crystal & space group & system & experimental value & method & remark & result \\
\hline
A15 Nb3Al & Pm-3n & Hf substituting for Nb, 1 in 24 & - & PET-OMat-S (machine-learned potential) & - & energy of substitution 0.1 eV \\
Re$_{3}$Al & Fm$\bar{3}$m & - & - & MS2 & - & ΔE$_{f}$ 0.0 eV per atom \\
SnGe4Si7 & P1 & As substituting for Ge (site 1 of 4), 1 in 8 & - & DFT (PBEsol) & doubtful: it includes the strain energy of another functional's geometry & energy of substitution 0.1 eV \\
Cs$_{2}$Se$_{3}$ & Cmc2$_{1}$ & - & a = 8.015, b = 11.406, c = 8.282 Å (diffraction, on the paper's own axes) & DFT (PBE) & - & cell parameter a 8.124 angstrom; length of lattice vector b 11.79 angstrom; c 8.518 angstrom; calculated density 4.092 g/cm3; average nearest-neighbor distance ⟨d$_{NN}$⟩ 2.890 angstrom; average bond length from Cs to its 8 closest atoms 3.807 angstrom \\
FePd (iron palladium) & P$\bar{6}$m2 & (11$\bar{2}$0)-oriented surface, 4.1 Å slab & - & MACE-MPA-0 (machine-learned potential) & - & surface energy per unit area 1.6 J m-2 \\
fluorite-type CoSi2 & Fm-3m & (111) surface, 12.2 Å film & CoSi2 (Fm-3m): work function = 4.4 eV & WC & - & workfunction 5.1 eV \\
NbWS2Te2 & P-6m2 & neutral Te interstitial, 24-atom cell, from the pure elements & - & SevenNet-0 (machine-learned potential) & doubtful: it includes the strain energy of another functional's geometry & E$_{form}$ 4.0 eV \\
GaInAsSb & R3m & (11$\bar{2}$0)-oriented surface, 4.4 Å slab & - & DFT (PBE) & - & conduction band minimum below the vacuum level 3.7 eV \\